First-principles data

formula  symmetry  functional  E_f [eV/atom]  experiment
O4 Pb1 Pt2  P-1  r2SCAN+rVV10  -0.90  -
Al14 N15 Sc1  Cmc21  r2SCAN meta-GGA  -1.64  -
Al1 Cu4 Ga3 Se8  P-4  r2SCAN meta-GGA  -0.62  -
Ag4 Hf3 S8  P4332  r2SCAN meta-GGA  -1.09  -
delta-gallium oxide  -  r2SCAN meta-GGA  -2.05  Ga2O3 (C2/m): formation enthalpy -1089 kJ/mol, or -2.258 eV/atom (298 K, Kubaschewski thermochemical tables)
As1 Sb1 Zn2  Pca21  r2SCAN meta-GGA  -0.13  -
Al2 As1 Ge1 K1  P2/m  r2SCAN+rVV10  -0.44  -
Al11 Cu4 Mn13 Te32  P-4  r2SCAN+rVV10  -0.48  -
Mo1 O6 Sc3  R-3  r2SCAN+U  -3.42  -
ferroelectric lithium tantalate  R3c  r2SCAN meta-GGA  -2.95  formation enthalpy -1416 kJ/mol (rhombohedral, powder, 298 K, oxide melt solution calorimetry with thermochemical cycle)
Al1 Lu1 O6 Te1  P312  HSE06 hybrid DFT  -2.42  -
Hf1 N2 Zr1  R-3m  r2SCAN meta-GGA  -1.97  -